First-principles data

crystal & symmetry & case & observed & functional & volume per atom [Å^3/atom] \\
\hline
Ba3CdTa2O9 & P-3m1 & - & - & GAM & 15 \\
AgCu$_2$Ga & P$\bar{6}$m2 & - & - & PET-OMAD-S (machine-learned potential) & 14 \\
Ge$_3$Si & P3m1 & -1% biaxial strain in the (0001) plane & - & GFN1-xTB (tight binding) & 23 \\
MgAl$_3$ & Fmmm & - & - & GGA-PBEsol & 17 \\
W4S3Se5 & P3m1 & +1.2% biaxial strain in the (0001) plane & - & PET-OMAD-S+D3(BJ) (machine-learned potential) & 18 \\
Sn$_4$SSe$_2$Te & C2/m & - & - & HISS & 28 \\
Zr$_3$S$_5$Te & P3m1 & +3% uniaxial strain along [11-20] & - & r2SCAN+D3(BJ) & 24 \\
Sn$_3$Si$_7$ & Imm2 & - & - & HSE & 24 \\
HfTiIr$_2$Ag$_2$Ga$_2$ & P$\bar{4}$m2 & - & - & SG4 & 16 \\
PdNi$_2$InSb & P3m1 & - & - & MACE-MPA-0 (machine-learned potential) & 17 \\
CuPt$_4$ & I4/m & -1.6% biaxial strain in the (001) plane & - & PET-MAD-S 1.6 (machine-learned potential) & 15 \\
MoAsP & C2/m & - & - & WC & 16 \\
SnPtS$_4$ & Imma & - & - & GGA-PBEsol & 22 \\
BN & F-43m & +0.5% biaxial strain in the (111) plane & unstrained BN (F-43m): volume 5.91 Å³/atom (diffraction) & r²SCAN & 6 \\
Ti$_2$VMo$_2$ & R$\bar{3}$m & - & - & r2SCAN+SOC & 15 \\
W$_5$MoN$_6$ & P$\bar{6}$2m & - & - & r²SCAN & 10 \\